orthorhombic Al1 N1 O1 Zn1 (Pmc21) / r²SCAN / theoretical band-gap energy: 2.5 eV
tetragonal Cu2 O2 S2 Sr2 Zn1 (I4/mmm) / HSE / theoretical band-gap energy: 2.3 eV [experiment: band gap 2.5 eV]
monoclinic Ag1 Al1 Cd1 Te3 (Cm) / an optimally tuned hybrid with spin-orbit coupling / theoretical band-gap energy: 1.5 eV
tetragonal O4 Sn2 Ti1 (P42/mbc) / evGW0 / theoretical band-gap energy: 2.6 eV [experiment: band gap 1.5 eV (powder, surface photovoltage spectroscopy)]
monoclinic Ga2 Se5 (C2/m) / HSE / theoretical band-gap energy: 2.0 eV
Cu3VTe4 (P-43m) / HSE / theoretical band-gap energy: 1.2 eV
AgScS2 (P-3m1) / HSE / theoretical band-gap energy: 1.9 eV
triclinic Ge3 O12 Sc4 (P-1) / DD-RSH-CAM with spin-orbit coupling / theoretical band-gap energy: 6.5 eV
triclinic Ag3 Cu3 P2 S8 (P1) / HSE / theoretical band-gap energy: 2.4 eV [experiment: Ag1.5Cu1.5PS4 (alloy, Pmn21): band gap 2.37 eV (diffuse reflectance)]
trigonal Bi2 In4 Se9 (P-3c1) / HSE / theoretical band-gap energy: 1.3 eV
monoclinic Mg1 Sb4 Se7 (C2/m) / HSE / theoretical band-gap energy: 0.7 eV
orthorhombic Al1 Ga2 N3 (Imm2) / HSE / theoretical band-gap energy: 3.8 eV [experiment: Al1 Ga2 N3 (alloy, P63mc): band gap 4.09 eV (film, photoluminescence peak)]
rock-salt LiBr (Fm-3m) / r2SCAN+rVV10 / theoretical band-gap energy: 5.9 eV [experiment: band gap 7.9 eV]
rhombohedral Gd2 I2 Sn1 (R-3m) / HSE / theoretical band-gap energy: 0.3 eV
tetragonal Cd1 Sb2 Sn1 (I-42d) / GGA-PBEsol / theoretical band-gap energy: 0.0 eV
orthorhombic B6 Nb1 Ta4 (Cmmm) / r²SCAN / theoretical band-gap energy: 0.0 eV